Computed values

formula, space group, case, method, remark, result, lab value
CsMg5H11, P-421m, -, r2SCAN+rVV10, -, theoretical density 2.08 g/cm³; energy relative to competing phases 40 meV per atom; crystal binding energy relative to isolated atoms 2.35 eV atom⁻¹, -
NbOsSb, F-43m, -, HSEsol, -, calculated energy gap 0.87 eV, -
HgCd2SiO5, P4/nmm, sodium atom occupying a cadmium lattice site (Na_Cd), "the study of a defect (r2SCAN, against HSE06's band edges, with one trapped carrier's self-interaction removed)", -, dopant E_form (mid-gap Fermi level) 0.95 eV, -
ThPt12, R-3m, (0001) surface plane, r2SCAN meta-GGA, -, γ_surf 1.49 J/m2, -
Y2WIr3, R-3m, -, r2SCAN meta-GGA, -, E_form -0.77 eV atom⁻¹, -
β-yttrium disilicate, -, -, r2SCAN meta-GGA, -, B_0 148 GPa, "Y2Si2O7 (γ, P21/c): bulk modulus 112 GPa (ceramic)"
Ag2W5S12, P2, -, r2SCAN+rVV10, -, volume per atom 21.9 Å³/atom, -
Cs4Te3Se, Cmmm, interstitial H, "the study of a defect (r2SCAN+rVV10, against HSE06's band edges)", -, "formation energy of H_i⁺ at the VBM 1.07 eV; defect formation energy (DFE) with E_F at the center of the band gap, under defect-favoring growth conditions 0.54 eV", -
AgMnS2, I-42d, (110) surface plane, r2SCAN meta-GGA, -, work function φ 5.78 eV, -
Ni3Al2Si3, R-3m, -, r2SCAN meta-GGA, -, E_form -0.52 eV atom⁻¹, -
PdGe4O4, F-43m, -, HSE06 hybrid DFT, -, calculated energy gap 3.52 eV, -
scandium disilicate (Sc2Si2O7), P-1, -, r2SCAN meta-GGA, -, volume per atom 10.9 Å³/atom, Sc2Si2O7 (C2/m): volume 11.47 Å³/atom (diffraction)
Nd3TaN4, C2/c, (221) surface, r2SCAN meta-GGA, "on (221), N next to Nd, H to N and Nd", r2SCAN activation energy for dissociation of adsorbed NH3 0.40 eV; energy of the NH3 dissociation transition state with the r2SCAN functional -0.33 eV, -
TiMnFe2Ni4Sb4, P-42m, (110) surface plane, r2SCAN meta-GGA, -, adsorption energy of intact NH3 (r²SCAN) -1.33 eV, -
KSrMnTaO6, F-43m, -, r2SCAN+rVV10, -, theoretical density 6.54 g/cm³; energy relative to competing phases 31 meV per atom; crystal binding energy relative to isolated atoms 5.99 eV atom⁻¹, -
Rb2CaHgF6, P-3m1, -, HSE06 hybrid DFT, -, calculated smallest direct gap 5.23 eV; calculated energy gap including spin-orbit interaction 5.08 eV, -
Nd3Si6N11, P4bm, -, HSEsol, -, theoretical density 5.18 g/cm³; energy relative to competing phases -55 meV per atom, -
DyInTe2, R-3m, -, r2SCAN+rVV10, -, theoretical density 6.69 g/cm³; total DOS at the Fermi energy 0.021 per eV per atom, -
Sc2Si, I4/mcm, -, r2SCAN meta-GGA, -, theoretical density 3.23 g/cm³; energy relative to competing phases 116 meV per atom; crystal binding energy relative to isolated atoms 4.84 eV atom⁻¹; total DOS at the Fermi energy 0.67 per eV per atom, -
ordered Ge0.5Si0.5O2, P3121, -, "derived from HSE06, and from the study of self-trapping (r2SCAN+rVV10, with the carrier's self-interaction removed), with any spin-orbit correction", -, calculated separation of the self-trapped hole level from the CBM (any SOC correction included in the gap) 4.50 eV, -
hcp aluminum, P63/mmc, compare: elements, DFT-LDA, -, V_0 (LDA) 15.94 Å³/atom; formation energy in the local density approximation 0.032 eV atom⁻¹, Al (Fm-3m): volume 16.41 Å³/atom (diffraction)
palladium ditelluride (PdTe2), Pnnm, -, r2SCAN meta-GGA, -, E_form -0.28 eV atom⁻¹, "PdTe2 (P-3m1): formation enthalpy -75.75 kJ/mol, or -0.2617 eV/atom (298.15 K, solution calorimetry)"
Fe4GaAl3, Pmmm, -, r2SCAN meta-GGA, -, shear modulus μ 80 GPa; modulus of elasticity 202 GPa, -
quaternary Heusler MnCoNiSn, F-43m, (110) surface plane, r2SCAN meta-GGA, -, work function φ 4.52 eV, -
KBa7Bi2SbTe3, P1, -, HSE06 hybrid DFT, -, calculated smallest direct gap 1.63 eV; calculated energy gap including spin-orbit interaction 1.25 eV, -
Hf6Ge7Se7, P4/nmm, -, r2SCAN+rVV10, -, degree of flatness of the equilibrium particle shape 3.05; fractional area of the dominant set of symmetry-equivalent faces on the Wulff polyhedron 60 %; mean specific surface energy of the Wulff polyhedron 0.73 J/m2; formation energy of a 5 nm nanoparticle -0.836 eV atom⁻¹; degree of sphericity of the equilibrium crystal habit 0.75, -
ordered Mg0.5Hg0.25Cd0.25Se, I-42m, -, r2SCAN+rVV10, -, net magnetization 0.00 Bohr magnetons per atom, -
Sn2Te3, R-3m, -, r2SCAN meta-GGA, -, volume per atom 32.8 Å³/atom, -
FeIn2, P4/mmm, -, r2SCAN meta-GGA, -, volume per atom 20.8 Å³/atom, -
NaBeN, Cmce, -, r2SCANh, -, E_form -0.75 eV atom⁻¹, -
La3ScO6, R-3, -, "the study of doping limits (r2SCAN, against HSE06's band edges)", -, E_C − E_F at the n-type doping limit 0.26 eV; p-type doping limit above the VBM 0.89 eV, -
BaInO3, Pm-3m, -, r2SCAN meta-GGA, -, net magnetization 0.20 Bohr magnetons per atom, -